Crystal & Space group & Case & Method & Remark & Result & experiment \\
\hline
Ga2BN2P & Imm2 & -1% uniaxial strain along [001] & r²SCAN & - & theoretical smallest direct gap 1.695 eV & - \\
ZnPb2Br5Cl & Cm, monoclinic & - & HSE06 & - & theoretical smallest direct gap 4.132 eV & - \\
SnIn4S7 & P-3m1, trigonal & cell parameters taken from SnIn4Se7 & HSE06 & - & theoretical smallest direct gap 1.429 eV & - \\
ordered Al0.5In0.5N & Pmc2_1, orthorhombic & - & HSE06 & - & theoretical smallest direct gap 2.525 eV & Al0.5In0.5N (alloy, wurtzite, P63mc): optical gap = 2.56 eV (film, sputtered on sapphire, degenerate n-type 10^20-10^21 cm-3, Burstein-Moss shifted) \\
Ga4PAs2Sb & P-42m, tetragonal & - & HSE06 & - & theoretical smallest direct gap 0.921 eV; hole mass (harmonic mean over directions) 0.145 m_e & - \\
KIrS2 & R3m, rhombohedral & - & LDA & - & theoretical smallest direct gap 1.156 eV & - \\
CdPbF6 & R-3, rhombohedral & - & HSE12s & doubtful: it relaxed to a cell whose proportions differ from the given one's by over 8% & theoretical smallest direct gap 4.667 eV & - \\
InGa5PSb5 & Pmm2, orthorhombic & - & r²SCAN & - & theoretical smallest direct gap 0.262 eV & - \\
BaNiO2 & Cmcm & - & PBEsol & - & theoretical smallest direct gap 0.338 eV & - \\
NaBC & P6_3/mmc, hexagonal & - & HSE06 & - & theoretical smallest direct gap 1.996 eV; median energy of the optical transitions 4.422 eV & - \\
ordered AlP0.6As0.4 & R3m, rhombohedral & under biaxial strain of +1.2% in the (0001) plane & HSE06 & - & theoretical smallest direct gap 3.020 eV & - \\
ordered AlP0.5As0.5 & R3m, rhombohedral & (0001) plane strained biaxially by +2.25%, remaining dimensions unchanged & PBEsol & - & theoretical smallest direct gap 1.825 eV & - \\
MgCN2 & R-3m, rhombohedral & under biaxial strain of -0.5% in the (11-20) plane & HSE12s & - & theoretical smallest direct gap 5.933 eV & - \\
ordered GaP0.6Sb0.4 & R3m, rhombohedral & uniaxially strained by -0.8% along [11-20] & HSE06 & - & theoretical smallest direct gap 0.380 eV; energy relative to the unstrained cell 0.721 meV/atom; uniaxial stress, positive in tension -1.181 GPa & - \\
CaP & P-6m2, hexagonal & - & revPBE0 & - & theoretical smallest direct gap 2.465 eV & - \\
In2Al5P3As4 & R3m, rhombohedral & - & r2SCAN50 & - & theoretical smallest direct gap 4.288 eV & - \\
In3GaP3As & Amm2 & - & evGW0@r2SCAN & - & theoretical smallest direct gap 1.300 eV & - \\
Y2Cl3I3 & P-6 & - & HSE06 & - & theoretical smallest direct gap 3.322 eV; hole mass (harmonic mean over directions) 0.583 m_e & - \\
Sr3Sc4O9 & R3 & - & RS-DDH & - & theoretical smallest direct gap 5.820 eV & - \\
In2Ga3BP6 & Pmm2 & on the lattice of In2Ga3BAs6 & r²SCAN & - & theoretical smallest direct gap 0.683 eV & - \\
Ca2MgSbAs & Cmc2_1, orthorhombic & - & B1WC & - & theoretical smallest direct gap 1.699 eV & - \\
Ba2LaAsO6 & Fm-3m, cubic & - & DD-RSH-CAM & - & theoretical smallest direct gap 7.125 eV & - \\
Sr4GeTeI2 & P2/m, monoclinic & uniaxially strained by +3% along [100] & HSE06 & - & theoretical smallest direct gap 0.699 eV; energy relative to the unstrained cell 3.644 meV/atom; uniaxial stress, positive in tension 1.068 GPa & - \\
Ga2Te5 & I4/m & - & DD-PBE0+SOC & - & theoretical smallest direct gap 1.386 eV & Ga2Te5 (I4/m): smallest direct gap = 1.36 eV (film, optical absorption corrected for scattering) \\
BaTa2As2O11 & R-3m, rhombohedral & under biaxial strain of +1.2% in the (11-20) plane & GW (G0W0 from HSE06) & - & theoretical smallest direct gap 5.231 eV & - \\
Mg2Pb3S3Se2 & R-3m & - & HSE06 & - & theoretical smallest direct gap 1.380 eV & - \\
SrTa2O6 & C2/m & - & HISS & - & theoretical smallest direct gap 6.619 eV & SrTa2O6 (orthorhombic, Pnma): band gap = 4.4 eV \\
Zn5Se4Te & I-4m2 & - & HSEsol & - & theoretical smallest direct gap 2.022 eV & - \\
wolframite InTaO4 & P2/c & +6.75% shear strain between [100] and [010] & DD-r2SCANH & - & theoretical smallest direct gap 6.367 eV & - \\
Ca4N2HBr & R-3m & - & HSE12 & - & theoretical smallest direct gap 3.584 eV & - \\
AlN & Fm-3m, cubic & uniaxially strained by -0.8% along [111] & PBE0 & - & theoretical smallest direct gap 8.052 eV & AlN (F-43m): smallest direct gap = 5.93 eV (film, spectroscopic ellipsometry) \\
Pb5SSe2Te2 & I4mm & - & HSE06 & - & theoretical smallest direct gap 0.938 eV & - \\